{"compound": "SrCdSiS4", "space_group": "Ama2, #40", "method": "r2SCAN meta-GGA", "cell volume per atom [Å³ per atom]": 24.2}
{"compound": "A15 Ta3Sb", "lab value": "volume 18.24 Å³/atom (diffraction)", "method": "r2SCAN+rVV10", "cell volume per atom [Å³ per atom]": 18.1}
{"compound": "VWP2", "space_group": "P-3m1, #164", "method": "r2SCAN meta-GGA", "cell volume per atom [Å³ per atom]": 13.8}
{"compound": "HgAu2SiTe4", "space_group": "I-42m, #121", "method": "r2SCAN+rVV10", "cell volume per atom [Å³ per atom]": 30.4}
{"compound": "KTaO2Cl2", "space_group": "P4/mmm", "method": "r2SCAN meta-GGA", "cell volume per atom [Å³ per atom]": 20.7}
{"compound": "CsAuP", "space_group": "Cmce, #64", "method": "r2SCAN+rVV10", "cell volume per atom [Å³ per atom]": 30.1}
{"compound": "NbOBrCl", "space_group": "C2, #5", "method": "r2SCAN+rVV10", "cell volume per atom [Å³ per atom]": 21.8}
{"compound": "CaInSnH", "space_group": "P3m1", "method": "r2SCAN+rVV10", "cell volume per atom [Å³ per atom]": 22.6}
{"compound": "Re2H", "space_group": "P-3m1, #164", "method": "r2SCAN meta-GGA", "cell volume per atom [Å³ per atom]": 10.3}
{"compound": "antifluorite disodium sulfide", "space_group": "Fm-3m, #225", "lab value": "volume 23.39 Å³/atom (diffraction)", "method": "r2SCAN+rVV10", "cell volume per atom [Å³ per atom]": 22.7}
{"compound": "NaBO2 (sodium metaborate)", "space_group": "P21/c, #14", "lab value": "NaBO2 (R-3c): volume 11.08 Å³/atom (diffraction)", "method": "r2SCAN meta-GGA", "cell volume per atom [Å³ per atom]": 11.0}
{"compound": "Ba3YSb2O9", "space_group": "Immm, #71", "method": "r2SCAN meta-GGA", "cell volume per atom [Å³ per atom]": 15.1}
{"compound": "RbZr3C2O2", "space_group": "R-3m, #166", "method": "r2SCAN meta-GGA", "cell volume per atom [Å³ per atom]": 14.2}
{"compound": "BaLa2Te4", "space_group": "P2/m, #10", "method": "r2SCAN+rVV10", "cell volume per atom [Å³ per atom]": 42.7}
{"compound": "matlockite-type barium fluoride chloride", "space_group": "P4/nmm, #129", "lab value": "volume 23.25 Å³/atom (diffraction)", "method": "r2SCAN+rVV10", "cell volume per atom [Å³ per atom]": 22.9}
{"compound": "Hf2SbTe", "space_group": "P-6m2", "method": "rev-vdW-DF2", "cell volume per atom [Å³ per atom]": 23.6}
{"compound": "CsTlMoO4", "space_group": "I-4, #82", "method": "r2SCAN meta-GGA", "cell volume per atom [Å³ per atom]": 25.2}
{"compound": "SrHgTl2", "space_group": "P4/mmm, #123", "method": "r2SCAN meta-GGA", "cell volume per atom [Å³ per atom]": 29.4}
{"compound": "Li2HfI6", "space_group": "R-3", "method": "r2SCAN+rVV10", "cell volume per atom [Å³ per atom]": 33.8}
{"compound": "Hg3TiTcO3F7", "space_group": "Pc, #7", "method": "r2SCAN meta-GGA", "cell volume per atom [Å³ per atom]": 17.1}
{"compound": "Hf6Cu8Be15", "space_group": "Fm-3m, #225", "method": "r2SCAN meta-GGA", "cell volume per atom [Å³ per atom]": 11.6}
{"compound": "KI (potassium iodide)", "space_group": "Cmcm, #63", "lab value": "KI (Fm-3m): volume 43.78 Å³/atom (diffraction)", "method": "r2SCAN+rVV10", "cell volume per atom [Å³ per atom]": 40.3}
{"compound": "ZrNbTc2", "space_group": "Fm-3m, #225", "method": "r2SCAN meta-GGA", "cell volume per atom [Å³ per atom]": 16.7}
{"compound": "Ti3TaIn2C2", "space_group": "P3m1, #156", "method": "r2SCAN meta-GGA", "cell volume per atom [Å³ per atom]": 15.1}